Calculated properties

Formula, Space group, System, Functional, Theoretical bandgap [eV], experiment
C₂Hf₃N, P3̄m1, -, vdW-DF3-opt2, 0.00, -
CuO₆Sc₃, P1̄, -, HSE06, 2.19, -
NbIr2, I41/amd, "(001) surface, 18.0 Å film", v2-sregTM, 0.00, -
S₄SnW, Pmmn, "two-dimensional (2D) nanosheet, layer count 4", HISS, 0.00, -
AsAuTe(110) surface, Pnma, t_film = 8.5 Å, HSE06, 0.00, -
Sc2SbTe, R-3m, "(11-20) surface, 6.2 Å film", r2SCAN+SOC, 0.00, -
Ge₂Ti₂V, P4/mbm, -, HISS, 0.00, -
AlFe₃Ge(101̄1) surface, R3̄m, t_film = 12.6 Å, HSE06, 0.00, -
ordered HfSe₁.₇₅S₀.₂₅, Pm, -, r2SCAN+D3(BJ), 0.72, -
CoPS(010) surface, P2₁/c, t_film = 13.4 Å, HISS, 1.30, "bulk CoPS (pyrite-type derivative, tetragonal): band gap 0.4 eV (298 K)"
Co₃Ni, P6₃/mmc, -, vdW-DF-cx, 0.00, -
Ti2Zn5Si, Pbam, "(100) surface, 8.2 Å film", HSE06, 0.00, -
Au₅HfZn₄(110) surface, P4/mmm, t_film = 4.4 Å, HSE06, 0.00, -
AlPt₂Ti, -, "slab cut parallel to the (110) plane, ca. 8 Å thick, outermost aluminum exchanged for gallium", HSE06, 0.00, -
Pd₂Ti, C2/m, -, AM05, 0.00, -
Ge₂O₈SnTi, Immm, -, HSE06, 3.65, -
Tl3Ga3Se4Te2, Cm, -, PBEsol0, 0.72, -
AlZnZr₂(010) surface, Amm2, t_film = 8.4 Å, r2SCAN+rVV10+SOC, 0.00, -
AlNOZn(100) surface, Pca2₁, t_film = 5.5 Å, HSE06, 3.30, -
AuHf₃N, Pm3̄m, -, MS2, 0.00, -
F₄K₂Pd(110) surface, C2/m, t_film = 5.0 Å, PBEsol, 1.94, -
Ba3In2Bi4, C2/m, -, HSE06, 0.00, -
Bi₂IInS₄(010) surface, C2/m, t_film = 9.8 Å, HISS+SOC, 1.86, -
Al₂OSc₆(111) surface, Fm3̄m, t_film = 20.2 Å, r2SCAN, 0.00, -
Ni₂Si₃V, P4̄m2, -, AM05, 0.00, -
CdSnSb2, I-42d, "(110) surface, 13.8 Å film", HISS+SOC, 0.66, -
Ag₂BiK₄Sb, Amm2, -, HSE06, 1.56, -
CaY₈, I4/mmm, -, LDA, 0.00, -
ordered Hf₀.₄Zr₀.₄Ti₀.₂N, I4mm, -, vdW-DF3-opt1, 0.00, -
orthorhombic AgGaS₂(010) surface, -, t_film = 11.9 Å, PBEsol, 1.56, "AgGaS2 (Pna21): band gap 2.7 eV (nanostructure, 295 K, optical absorption)"
N₂TiV₂W(100) surface, Imm2, t_film = 3.9 Å, PBEsol, 0.00, -
BrMgSbSe₂(110) surface, C2/m, t_film = 11.3 Å, r2SCAN, 1.84, -